Calculated properties

In the lab, Ni (Fm-3m) shows an ordered moment of 0.6 μB (for Ni, reduced to saturation at 0 K). When Ni is calculated with PBEsol, the density of states within about 0.4 eV of the Fermi energy is 1.502 states/eV per atom, the degree of spin polarisation around EF is -67.08 % and the maximum local spin moment is 0.644 μB.

When La2SiGe (P21/m) is calculated with r²SCAN+D3(BJ), the calculated bandgap is 0.00 eV.

When monoclinic Se4TeO (C2) is calculated with rev-vdW-DF2, the electron band mass is 0.61 m_e.

We ran r2SCAN on neutral V_{Ca} in tetragonal RuCaO4 (I41) (24-atom host supercell, chemical potentials taken from the elemental phases) and found that its ΔEf is 8.00 eV.

We ran r2SCAN on neutral N_{i} in hexagonal ordered Mn5Ge1.5Si1.5 (P-62m) (32-atom host supercell, chemical potentials taken from the elemental phases) and found that its ΔEf is -0.50 eV.

We ran PBEsol on BeCd3Se4 (P-43m) and found that its average volume per atom is 24.9 Å³ per atom.

Experimentally, bulk AsP (alloy, Cmce) has a band gap of 0.23 eV (FTIR absorption). When a sheet of AsP (P2/m) (1 layer) is calculated with HSE06+D3(BJ), the calculated Eg (direct) is 2.623 eV.

We ran PBEsol on monoclinic ordered RbNaCdTe0.5Se1.5 (Pm) and found that its heat of formation is -0.88 eV/atom.

We ran PBEsol on neutral Y_{i} in tetragonal Y2La2O (P4/mmm) (30-atom host supercell, chemical potentials taken from the elemental phases) and found that its ΔEf is 3.76 eV.

When the (001) face of monoclinic ordered Ta0.5Nb0.5W0.5Mo1.5 (P21/m) (slab thickness = 8.5 Å) is calculated with PBEsol, the density of states within about 0.2 eV of the Fermi energy is 0.934 states/eV per atom.

When the (001) surface of Au12Ge (Im-3) (7.7 Å film) is calculated with PBEsol, the WF is 5.02 eV.

When Cu2SiSeTe2 (Cmc21) is calculated with HSE06, the calculated Eg (direct) is 1.241 eV.

When Sb_{Si} in ZnSiO3 ilmenite (1/8 substitution) is calculated with r2SCAN, the substitution energy is 6.78 eV.

When the (10-10) face of hexagonal In3IrCa3Ge2 (P-62m) (slab thickness = 12.6 Å) is calculated with optB88-vdW, the calculated bandgap is 0.00 eV.

When a neutral Zn vacancy in Zn2Sn2P3Sb (C2) (32-atom cell) is calculated with PBEsol, the calculated energy gap between occupied and unoccupied states is 0.109 eV.

We ran revPBE0 on monoclinic AgNaRbSb (P21/m) and found that its calculated largest gap near EF is 1.728 eV and its calculated energy gap between occupied and unoccupied states is 1.728 eV.

We ran r2SCAN on rhombohedral PtRbF6 (R-3m) and found that its average volume per atom is 16.0 Å³ per atom.

We ran r²SCAN+rVV10 on rhombohedral Zn2Hg2Cd3S7 (R3m) and found that its heat of formation is -0.70 eV/atom.

When tetragonal ZnAg4La5 (P4/mmm) is calculated with MACE-MPA-0 (machine-learned potential), the average volume per atom is 27.9 Å³ per atom.

When Al_{Ge} in hexagonal Co5Ge3 (P63/mcm) (1/12 substitution) is calculated with PBEsol, the density of states within about 0.4 eV of the Fermi energy is 0.981 states/eV per atom, the degree of spin polarisation around EF is -49.18 %, the net spin magnetisation per cell is 13.66 μB and the maximum local spin moment is 1.203 μB.

We ran PBEsol on Cu6BiPS8 (F-43m) and found that its heat of formation is -0.23 eV/atom.

We ran PBEsol on Y3Au2Ag (P4/mmm) and found that its density of states within about 0.4 eV of the Fermi energy is 0.716 states/eV per atom.

When triclinic ordered PbSe0.125S0.125Te0.75 (P-1) is calculated with PBEsol, the average volume per atom is 31.5 Å³ per atom.

We ran r2SCAN on a neutral Al vacancy (5-fold site) in La2CuGa4Al3 (P-4m2) (30-atom cell, from the pure elements) and found that its ΔEf is 0.33 eV.

When tetragonal ordered ZrRhSb0.5As0.5 (P-4m2) is calculated with PET-MAD-S 1.6 (machine-learned potential), the bulk elastic modulus is 139 GPa.

When Cd_{In} in triclinic Ga5InSb6 (P1) (1/4 substitution) is calculated with LDA (remark: doubtful: it includes the strain energy of another functional's geometry), the substitution energy is 0.39 eV.

When the (110) face of tetragonal PdMn2Hf3 (P4/mmm) (slab thickness = 6.7 Å) is calculated with SevenNet-l3i5 (machine-learned potential), the surface energy is 1.46 J m⁻².

Measurements on undoped SrSnP2O8 (phase not stated) find an optical gap of 3.76 eV (UV absorption edge, UV-Vis absorption). We ran HISS on Si substituting for P in SrSnP2O8 (C2/m) (1 in 6) (remark: doubtful) and found that its calculated largest gap near EF is 3.572 eV.

We ran rev-vdW-DF2 on a neutral Se vacancy (site 3 of 7) in TaW3SSe7 (Cm) (24-atom cell) and found that its density of states within about 0.4 eV of the Fermi energy is 0.152 states/eV per atom.

We ran HSE06 on orthorhombic Mo10WTiTa4 (Cmmm) and found that its density of states within about 0.4 eV of the Fermi energy is 0.491 states/eV per atom and its mixing energy relative to Ta2TiMo5 and Ta2WMo5 in the I4/mmm structure is -6.504 meV/atom.

We ran rVV10 on hexagonal MoW2N3 (P-6m2) and found that its density of states within about 0.4 eV of the Fermi energy is 0.531 states/eV per atom.

We ran HSE06 on a freestanding sheet of monoclinic MoTiSeTe3 (C2/m) (1 ML) (remark: doubtful) and found that its WF is 5.27 eV.